Calculated properties

Within DFT (LDA), CsNbF6 [R-3] (-1% uniaxial strain along [0001]) is found to have a theoretical lowest direct bandgap of 5.624 eV. Within SCAN, a two-dimensional structure of SnPtSe4 is found to have a theoretical lowest direct bandgap of 1.611 eV. Within HSE06@PBE, ordered Si0.5Ge0.5 [R-3m] is found to have a theoretical lowest direct bandgap of 1.520 eV. Within DFT-HSE06, CdTe (uniaxially strained by -0.5% along [001]) is found to have a theoretical lowest direct bandgap of 1.154 eV. Experiment gives unstrained CdTe (cubic, F-43m) a band gap of 1.45 eV. theta-Al2O3 [C2/m] (+1% biaxial strain in the (001) plane) was studied in DFT (LDA), where its theoretical lowest direct bandgap equals 4.465 eV. Experiment gives unstrained Al2O3 (α, R-3c) a band gap of 8.8 eV (direct). ordered W0.5Mo0.5Se2 [P-6m2] (+3% equibiaxial strain in (0001), other strain components zero) was studied in DFT-r2SCAN, where its theoretical lowest direct bandgap equals 1.155 eV. Measurements on unstrained W0.5Mo0.5Se2 (alloy, P63/mmc) find a smallest direct gap of 1.56 eV (optical absorption at room temperature). Within HSE03, BiSc2F9 [Cmmm] is found to have a theoretical lowest direct bandgap of 6.057 eV. SnF4 [I4/mmm] (ε_biax = -1.6% in the (001) plane) was studied in HSE06@PBE, where its theoretical lowest direct bandgap equals 5.777 eV. Within DFT-PBE, TlNaTiF6 [F-43m] is found to have a theoretical lowest direct bandgap of 3.805 eV. Within rSCAN, LiAlH4 [P-43m] (+1.5% equibiaxial strain in (110), other strain components zero) is found to have a theoretical lowest direct bandgap of 5.796 eV. Within LDA (VWN), Ga2AlN3 [Imm2] (uniaxially strained by +2% along [010]) is found to have a theoretical lowest direct bandgap of 2.403 eV. In the lab, Ga2AlN3 (alloy, P63mc) shows a band gap of 4.09 eV (film, photoluminescence peak). Ge2BiSbSe5 [R3m] was studied in rVV10 (remark: doubtful: the gap is so narrow that the bands may be crossed or inverted), where its theoretical lowest direct bandgap equals 0.260 eV.